Simulation summary

DFT (r2SCAN) gives Mn2RuSi [F-43m] a compression modulus of 150 GPa. DFT (r2SCAN) gives a neutral v(Ag) center in Ag3SbS4 [No. 31] (silver-rich environment) a formation energy E_f of 0.90 eV. r2SCAN+rVV10 gives Zr3O (0001) [No. 167] a surface energy σ of 2.17 J/m2. DFT (r2SCAN) gives Cu2SmLiP2 [No. 164] a mass per unit volume of 6.24 g cm⁻³, a signed distance to the hull of all other phases (positive above) of -48 meV/atom and a DOS at EF of 0.06 per eV per atom. As measured, Bi2GeTe4 (alloy, R-3m) has a formation enthalpy of -114 kJ/mol (quantitative DTA). r2SCAN+D4 gives Bi2GeTe4 [No. 160] an enthalpy of formation of -0.18 eV per atom. DFT (r2SCAN) predicts that WLa7Rb24Sb16O48 [No. 8] has a V/N of 21.2 Å3/atom. DFT (r2SCAN) predicts that CoTe7S8O32 [No. 1] has an elastic shear modulus of 19 GPa and a Young's modulus of 46 GPa. In experiments on SrGa4O7 (C2/c), the volume is 14.11 Å³/atom (diffraction). r2SCAN+rVV10 predicts that SrGa4O7 [C2/c] has a V/N of 14.1 Å3/atom. DFT (r2SCAN) gives MoTi4C5 [No. 87] a magnetization M of 0.00 μ_B/atom. When RhMn (Pm-3m) is measured, the volume is 14.20 Å³/atom (diffraction). DFT (PBEsol) gives RhMn [No. 221] (compare: elements) a PBEsol equilibrium volume of 13.30 Å3/atom, a PBEsol formation energy of -0.049 eV per atom and a maximum atomic moment m_max at the PBEsol level of 3.39 Bohr magnetons. DFT (r2SCAN) gives ZnMgTe2 [No. 115] an enthalpy of formation of -0.80 eV per atom. DD-RSH-CAM with spin-orbit coupling predicts that chalcopyrite SnZnP2 has a calculated smallest vertical gap relative to the band gap Eg, both from DD-RSH-CAM of 0.00 eV. a learned potential, on slabs that it relaxed and DFT didn't gives beta′-MoO3 [No. 14] a weighted surface energy ⟨γ⟩ from the Wulff construction (slabs optimised with an ML potential, not with DFT) of 0.51 J/m2, a surface area share of the dominant form in the equilibrium morphology (slabs relaxed by ML potential, not DFT) of 30 %, an equilibrium crystal shape (ECS) flatness (slabs relaxed by ML potential, not DFT) of 1.11, an elongation of the Wulff construction from slabs optimized with a machine learning interatomic potential but not with DFT of 1.04 and a Wulff shape sphericity (MLIP-relaxed slabs, no DFT relaxation) of 0.85. DFT (r2SCAN) gives Ni19Ge12 [No. 5] a V/N of 12.3 Å3/atom. r2SCAN+rVV10 gives In2Sc4N [No. 139] a V/N of 20.4 Å3/atom. DFT (r2SCAN) predicts that Rh5Cr [No. 12] has a largest local moment of 2.79 Bohr magnetons, a magnetisation μ0M of 0.17 T, a magnitude of the spin polarisation P at the Fermi energy of 10 % and an energy of the lowest non-ferromagnetic order relative to the ferromagnetic state of 12 meV per magnetic atom.